DFT results

Formula	Symmetry	Case	Functional	Result	experiment
GaAuCd$_{2}$Te$_{4}$	I-42m, tetragonal	-	HSE06 hybrid DFT	calculated band-gap energy 0.88 eV	-
HgGaAlGeP4	P21	(101) surface	r2SCAN meta-GGA	valence band maximum below the vacuum level 5.45 eV	-
SrLaAlO4	I4mm	temperature: 300	Boltzmann equation in PET-MAD, on a structure that the potential relaxed and DFT didn't	relative weight of the Wigner coherence term in κ$_{lat}$ at room temperature (BTE with an ML interatomic potential) 5.00 %; fraction of the scattering of heat-carrying phonons arising from four-phonon (4ph) processes at room temperature in a Boltzmann transport calculation with a machine learning interatomic potential (MLIP) 7.0 %; phonon MFP at 50% of cumulative κ$_{L}$ at room temperature from the Boltzmann transport equation with an MLIP 29.4 nm; κ$_{ph}$(300 K) along a from Boltzmann transport with a machine-learned force field 8.94 W m-1 K-1; MLIP-BTE κ$_{l}$ ∥ b at room temperature 8.94 W m-1 K-1; lattice thermal conductivity along [001] at room temperature obtained by solving the BTE with MLIP force constants 5.33 W m-1 K-1	SrLaAlO4 (I4/mmm): thermal conductivity = 6.1 W/(m K) (single crystal, Yb-doped laser crystal)
Ba6Sr3Pb3Cu6Sn6Sb2S32	P1	-	HSE06 hybrid DFT	E$_{form}$ -1.04 eV atom⁻¹	-
Ga$_{2}$CaSi$_{2}$As$_{2}$	R-3m, rhombohedral	-	r2SCAN+rVV10, without spin-orbit coupling, at 300 K	electron DOS mass 1.51 m_e; density of states effective mass of holes m$_{dh}$ 0.21 m_e	-
AlTcMoB$_{2}$	Cmcm, orthorhombic	-	r2SCAN meta-GGA	crystallographic density D$_{x}$ 7.50 g/cm³; energy above the convex hull of competing phases 6 meV per atom; atomisation energy per atom 6.09 eV atom⁻¹; total DOS at the Fermi energy 0.24 per eV per atom	-
Cu2HgSiTe4	Pmn21	-	perturbation theory (r2SCAN)	AMSET input high-frequency relative permittivity 12.3	-
magnesium telluride	R-3m, rhombohedral	-	r2SCAN meta-GGA	magnetization M 0.00 Bohr magnetons per atom	-
inverse spinel magnesium orthostannate	Imma, orthorhombic	-	r2SCAN meta-GGA	optical dielectric constant calculated with r2SCAN 3.24	-
Sn$_{3}$Ca$_{2}$RaTe$_{3}$O$_{18}$	P312, trigonal	-	r2SCAN meta-GGA	atomic volume 14.4 Å3/atom	-
HgAu2O4	I41/a	-	r2SCAN meta-GGA	optical dielectric constant calculated with r2SCAN 7.83	-
Mg$_{6}$PN$_{3}$	Ia-3, cubic	-	r2SCAN meta-GGA	calculated band-gap energy 0.94 eV	-
GaLuRbCsO$_{4}$	Pca2$_{1}$, orthorhombic	-	r2SCANh	atomic volume 19.2 Å3/atom	-
Cd$_{2}$MgCaO$_{4}$	Pmn2$_{1}$, orthorhombic	-	r2SCAN meta-GGA	crystallographic density D$_{x}$ 4.81 g/cm³; energy above the convex hull of competing phases 118 meV per atom; atomisation energy per atom 4.23 eV atom⁻¹	-
V$_{3}$Mg$_{3}$SrTlO$_{12}$	C2/c, monoclinic	temperature: 300	Boltzmann equation in the hybrid HSE06	HSE06-BTE ⟨κ$_{l}$⟩ at room temperature 1.43 W m-1 K-1; LTC in the most thermally resistive direction at room temperature from the phonon Boltzmann equation at the HSE06 level 1.17 W m-1 K-1; max-to-min anisotropy ratio of the phonon thermal conductivity at room temperature from HSE06 BTE calculations 1.52; mean phonon Γ/ω (HSE06, 300 K) 3.7 %; relative coherence contribution to the lattice thermal conductivity at room temperature (BTE, HSE06) 43.63 %	-
YTc3Si2	Cmcm	-	r2SCAN+rVV10	crystallographic density D$_{x}$ 7.37 g/cm³; energy above the convex hull of competing phases 34 meV per atom; atomisation energy per atom 6.27 eV atom⁻¹; total DOS at the Fermi energy 0.61 per eV per atom	-
Al$_{3}$Ir$_{5}$	P4/mmm, tetragonal	-	r2SCAN meta-GGA	calculated band-gap energy 0.00 eV	-
CdMg$_{5}$S$_{6}$	C2/m, monoclinic	-	a model fitted to full electron-phonon transport (PBEsol, on bands fitted to HSE06's)	maximum p-type power factor (direction-averaged, from a model fitted to full matrix elements) 2.9 μW/(cm K²)	-
silicon carbide	P-3m1, trigonal	carriers: holes, per-atom: 0.05	r2SCAN meta-GGA	SC transition temperature (r2SCAN, hole-doped, 0.05 h⁺/atom) 1.4 K; T$_{c}$ (anisotropic, r2SCAN, 0.05 holes/atom) 1.5 K; λ (r2SCAN, 0.05 holes/atom) 0.36; ω$_{log}$ (r2SCAN, 0.05 holes/atom) 57.7 meV	SiC (phase not stated): superconducting temperature = 1.5 K (heavily aluminium-doped)
Ta$_{2}$Zr$_{3}$Hf$_{2}$HgO$_{16}$	P1, triclinic	-	r2SCAN meta-GGA	compression modulus 210 GPa	-
CrBe$_{3}$N$_{4}$	P-43m, cubic	-	HSE06 hybrid DFT	calculated band-gap energy 2.91 eV	-
Mg2HgSe3	Imm2	-	r2SCAN meta-GGA	atomic volume 27.3 Å3/atom	-
ordered In$_{0.25}$Ga$_{0.75}$	Pm-3m, cubic	-	G0W0@r2SCAN	G0W0 quasiparticle lifetime of electrons 2 eV above the Fermi level 14.9 fs; single-shot GW inelastic MFP of excited electrons at 2 eV 24.3 nm; single-shot GW inelastic MFP of excited electrons at 5 eV 4.4 nm; G0W0 quasiparticle lifetime of holes 2 eV below the Fermi level 10.9 fs; hole IMFP at 2 eV (G0W0) 15.6 nm	-
HfSc$_{4}$N$_{5}$	I4/m, tetragonal	-	r2SCAN meta-GGA	room-temperature resistivity 11.0 μΩ-cm	-
Nd2Mn2O7	Fd-3m	-	r2SCAN+U	highest Γ-point phonon frequency without LO–TO splitting 631 cm-1; ratio of strongest-line to total infrared intensity (I$_{max}$/I$_{tot}$) 46 %; I$_{IR}$ of the most intense line 6156 km/mol per formula unit; volume-normalized sum of all IR mode intensities 102.61 km/mol per Å³; strongest IR peak wavenumber 414 cm-1	-
TiNi	Fd-3m	-	a learned potential, at 300 K with vibrations, on a structure that the potential relaxed and DFT didn't	V(300 K) from an ML potential including phonons 13.77 Å3/atom	TiNi (P21/m): volume = 13.64 Å³/atom (diffraction)
Si2Te3	C2	carriers: electrons, per-atom: 0.05	r2SCAN meta-GGA	r2SCAN superconducting transition temperature at a doping of 0.05 electrons per atom 1.6 K; T$_{c}$ (anisotropic, r2SCAN, 0.05 e⁻/atom doping) 1.5 K; electron-phonon coupling strength calculated with r2SCAN for 0.05 added electrons per atom 0.56; logarithmic moment ω$_{log}$ of the r2SCAN Eliashberg spectral function at a doping level of 0.05 e⁻/atom 8.5 meV	-
vanadium monoxide	Cmcm, orthorhombic	(023) facet	r2SCAN meta-GGA	surface energy per unit area 1.71 J/m2	-
Y$_{2}$Ge$_{3}$	Immm, orthorhombic	-	r2SCAN meta-GGA	hyperbolic bandwidth 0.00 eV; CIE 1976 a,b chroma 1; CIE L* 79; red–green coordinate a* -1; CIELAB b* 0.0; lowest principal plasma energy 3.13 eV	-
BiScCl6	C2	-	r2SCAN meta-GGA	shear modulus 5 GPa; Young's modulus 12 GPa	-
LaAu3In2	P63/mmc	-	r2SCAN meta-GGA	crystallographic density D$_{x}$ 11.77 g/cm³; energy above the convex hull of competing phases 32 meV per atom; atomisation energy per atom 3.78 eV atom⁻¹; total DOS at the Fermi energy 0.28 per eV per atom	-
Fe$_{2}$CsAs$_{2}$	I4/mmm, tetragonal	-	r2SCAN with the gap of HSE06, with independent particles	extinction coefficient k of the film at 365 nm 1.77; n$_{film}$(365 nm) 2.52	-